DFT results

At the r2SCAN level, MgAgAs-type HfNiSn shows a volume per atom of 18.6 Å³ per atom. Experimentally, it has a volume of 18.77 Å³/atom (diffraction). According to optB88-vdW, In5ScN6 (space group Pmm2) (on the lattice of In5AlN6) has a calculated direct band gap of 0.417 eV. At the WC level, IrNiCu (space group Fmm2) (remark: doubtful) shows a net spin moment of 0.24 μB/atom. According to HSE06, VPO5 (space group C2/m) (strained +3% in shear between [010] and [100]) has a calculated direct band gap of 3.562 eV. At the PBE level, La2SSe2 (space group P-6m2) shows a lowest q = 0 optical phonon frequency ν_opt (minus sign if imaginary) of -54.76 cm⁻¹, an average high-frequency dielectric constant of 5.929 and a polarization-averaged long-wavelength refractive index of 2.435. According to MACE-MPA-0 (machine-learned potential), TiFeH2 (space group Cmmm) (initial space group Cmmm) has an E_f of -0.33 eV per atom. At the PBE level, CaCu2O2 (space group I41/amd) (under uniaxial strain of -1.6% in the [110] direction) shows an E_strain of 1.057 meV/atom. According to SCAN, TaVSe5 (space group Pm) (remark: doubtful: it includes the strain energy of another functional's geometry) has an E_f of -0.44 eV per atom.